Computed values

formula & symmetry & system & method & remark & result & observed \\
\hline
HCl & I4mm, no. 107 & 3 GPa & GLLB-SC & - & theoretical band gap 7.77 eV & - \\
SnVSe4 & - & 2D slab & GGA-PBEsol & - & cell length a 3.467 Å; length of lattice vector b 6.573 Å; avg. NN distance r_NN 2.517 Å; z_max − z_min of the atomic positions 3.121 Å; minimum distance from V to its nearest neighbors 2.462 Å; d_max from V to its first coordination shell 2.504 Å & - \\
Sn4PbSe5 & I4/mmm, no. 139 & - & r2SCAN+rVV10 & doubtful: it includes the strain energy of another functional's geometry & formation energy per atom -0.48 eV/atom & - \\
TiMo & Cmmm & -1% biaxial strain in the (001) plane & GGA-PBE & - & cell length a 3.146 Å; length of lattice vector b 4.620 Å; lattice constant c 4.349 Å; crystal density 7.556 g/cc; avg. NN distance r_NN 2.684 Å; minimum distance from Ti to its nearest neighbors 2.684 Å & - \\
CuMg2O3 & Immm, no. 71 & uniaxial [010] strain of -0.8% & GGA-PBE & - & V/N 9.6 Å^3/atom & - \\
CoTa2O6 & P42/mnm & spins alternating (001) planes & r²SCAN & - & cell length a 4.749 Å; lattice constant c 9.139 Å; crystal density 8.328 g/cc; avg. NN distance r_NN 1.993 Å & CoTa2O6 (trirutile, P42/mnm): a = 4.73, c = 9.16 Å \\
ordered In0.5Ga0.5Sb0.75P0.25 & R3m, no. 160 & +1% isotropic strain within the (0001) plane & GGA-PBE & - & V/N 31.4 Å^3/atom & - \\
ordered Hf0.125Ti0.875Si & Cm, no. 8 & uniaxial [010] strain of -2.4% & DFT-LDA & - & V/N 14.4 Å^3/atom & - \\
Ta3SbS10 & Pm, no. 6 & - & MACE-MPA-0+D3(BJ) (machine-learned potential) & doubtful: it relaxed to a cell whose proportions differ from the given one's by over 8% & minimum optical phonon frequency ω_min at the Γ point (imaginary modes negative) -68.03 cm-1 & - \\
MoTiHfN3 & P3m1, no. 156 & - & PET-OMAD-S (machine-learned potential) & - & V/N 10.2 Å^3/atom & - \\
TaInSr2O6 & P4/mmm, no. 123 & cell parameters taken from Sr2InVO6 & GGA-PBEsol & - & theoretical band gap 0.18 eV & unstrained TaInSr2O6 (P21/c): band gap 3.84 eV (powder, diffuse reflectance) \\
Ti2ZrN3 & P-3m1, no. 164 & - & GGA-PBE & - & crystal density 6.064 g/cc; avg. NN distance r_NN 2.170 Å; cell length a 3.094 Å; lattice constant c 7.566 Å & - \\
SnZnO2 & P4mm, no. 99 & - & SevenNet-0+D3(BJ) (machine-learned potential) & - & minimum optical phonon frequency ω_min at the Γ point (imaginary modes negative) 128.9 cm-1 & - \\
PbSnCl4 & P2/m, no. 10 & - & PBE+rVV10L & - & CBM effective mass 0.54 m0 & - \\
Sn2GeC & I212121 & - & GGA-PBEsol & - & cell length a 5.556 Å; length of lattice vector b 5.710 Å; lattice constant c 10.56 Å; crystal density 6.382 g/cc; avg. NN distance r_NN 2.247 Å; minimum distance from Sn to its nearest neighbors 2.231 Å & - \\
MgGeO2 & P4mm, no. 99 & cell parameters taken from MgSnO2 & rev-vdW-DF2 & - & avg. NN distance r_NN 2.026 Å; ⟨d_NN⟩ (Ge site, 4-fold coordination) 2.155 Å & - \\